Computed values

- CrRhZnGa (F-43m, #216): r2SCAN with spin–orbit coupling spin-only saturation magnetization μ₀M_s 0.70 T
- V6AlP (Pm-3, #200): r2SCAN with spin–orbit coupling spin-only saturation magnetization μ₀M_s 0.14 T
- Ba4CeV3O12 (Im-3m, #229): r2SCAN with spin–orbit coupling spin-only saturation magnetization μ₀M_s 0.13 T
- TiVRhGa (F-43m, #216): r2SCAN with spin–orbit coupling spin-only saturation magnetization μ₀M_s 0.61 T
- CoNiZnSn (F-43m, #216): r2SCAN with spin–orbit coupling spin-only saturation magnetization μ₀M_s 0.31 T
- Mn4Fe2P3 (Amm2): r2SCAN with spin–orbit coupling spin-only saturation magnetization μ₀M_s 1.22 T
- FeNi9Sn2 (P4/mmm, #123): r2SCAN with spin–orbit coupling spin-only saturation magnetization μ₀M_s 0.49 T
- Co3CdN (Pm-3m): r2SCAN with spin–orbit coupling spin-only saturation magnetization μ₀M_s 0.79 T
- Fe15Si (Pm-3m, #221): r2SCAN with spin–orbit coupling spin-only saturation magnetization μ₀M_s 2.44 T
- Y5Co3 (I4/mcm, #140): r2SCAN with spin–orbit coupling spin-only saturation magnetization μ₀M_s 0.07 T
- monoclinic FeGe: r2SCAN with spin–orbit coupling spin-only saturation magnetization μ₀M_s 0.94 T [lab value: FeGe (cubic B20, P213): saturation moment per atom = 0.5 μB]
- FeNiSn4 (P4/mcc, #124): r2SCAN with spin–orbit coupling spin-only saturation magnetization μ₀M_s 0.22 T
- Fe2IrGa (F-43m, #216): r2SCAN with spin–orbit coupling spin-only saturation magnetization μ₀M_s 1.26 T
- NaEuAlH6 (F-43m, #216): r2SCAN with spin–orbit coupling spin-only saturation magnetization μ₀M_s 0.84 T
- Fe2TaS3 (P21/m, #11): r2SCAN with spin–orbit coupling spin-only saturation magnetization μ₀M_s 0.53 T
- BaEuAg2Te2F2 (P4mm, #99): r2SCAN with spin–orbit coupling spin-only saturation magnetization μ₀M_s 0.43 T
- pyrochlore Mn2In2O7: r2SCAN with spin–orbit coupling spin-only saturation magnetization μ₀M_s 0.61 T
- Rb2RhCl2F4 (I4/mmm): r2SCAN with spin–orbit coupling spin-only saturation magnetization μ₀M_s 0.06 T
- BaNbF6 (R-3m, #166): r2SCAN with spin–orbit coupling spin-only saturation magnetization μ₀M_s 0.10 T
- NiCr2S4 (Fd-3m): r2SCAN with spin–orbit coupling spin-only saturation magnetization μ₀M_s 0.40 T
- CaEu(OH)2Cl2 (P3m1, #156): r2SCAN with spin–orbit coupling spin-only saturation magnetization μ₀M_s 0.60 T
- Co24Ni5 (I-43m): r2SCAN with spin–orbit coupling spin-only saturation magnetization μ₀M_s 1.75 T
- GdPtSbO6 (P312, #149): r2SCAN with spin–orbit coupling spin-only saturation magnetization μ₀M_s 0.69 T
- NbFe4Au (F-43m, #216): r2SCAN with spin–orbit coupling spin-only saturation magnetization μ₀M_s 1.23 T
- LaFe5Ga7 (Imm2, #44): r2SCAN with spin–orbit coupling spin-only saturation magnetization μ₀M_s 0.71 T
- Cr2GeS4 (Fd-3m): r2SCAN with spin–orbit coupling spin-only saturation magnetization μ₀M_s 0.51 T
- Sc2Fe3Cu (P63/mmc, #194): r2SCAN with spin–orbit coupling spin-only saturation magnetization μ₀M_s 0.74 T
- Sc3MnRh4 (R-3m): r2SCAN with spin–orbit coupling spin-only saturation magnetization μ₀M_s 0.42 T
- L21 Co2FeAl: r2SCAN with spin–orbit coupling spin-only saturation magnetization μ₀M_s 1.29 T [lab value: saturation magnetisation = 1.23 T (bulk)]
- Fe2RuSi (F-43m, #216): r2SCAN with spin–orbit coupling spin-only saturation magnetization μ₀M_s 1.29 T [lab value: Fe2RuSi (Fm-3m): saturation moment per atom = 1.218 μB (saturation magnetization at 5 K)]
- Eu2MgH6 (P-3m1, #164): r2SCAN with spin–orbit coupling spin-only saturation magnetization μ₀M_s 1.60 T
- ZrWO4 (I41/amd, #141): r2SCAN with spin–orbit coupling spin-only saturation magnetization μ₀M_s 0.37 T